triclinic Hf2NbV5S12 [P1, No. 1] / r2SCAN-L / calculated energy gap: 0.6 eV
orthorhombic TaMoAu2 [Pmmm, No. 47] / r2SCAN / N(E) within ~0.2 eV of EF: 0.844 states/eV per atom / mean Fermi velocity ⟨vF⟩: 4.487 10⁵ m/s / intraband plasma frequency ωp (isotropic average): 6.036 eV / directionally averaged resistivity–mean free path product: 7.771 10⁻¹⁶ Ω m²
CoZrF6 [R-3] / PBEsol+SOC / magnetic moment: 0.4 Bohr magnetons per atom
hexagonal manganese ditelluride [P63/mmc, No. 194] / vdW-DF2 (remark: not the ground state; without LO-TO splitting) / highest phonon wavenumber at q = 0 (without LO–TO splitting): 194 1/cm [measured: MnTe2 (Pa-3): highest zone-centre phonon 183 cm⁻¹ (single crystal, polarised Raman scattering)]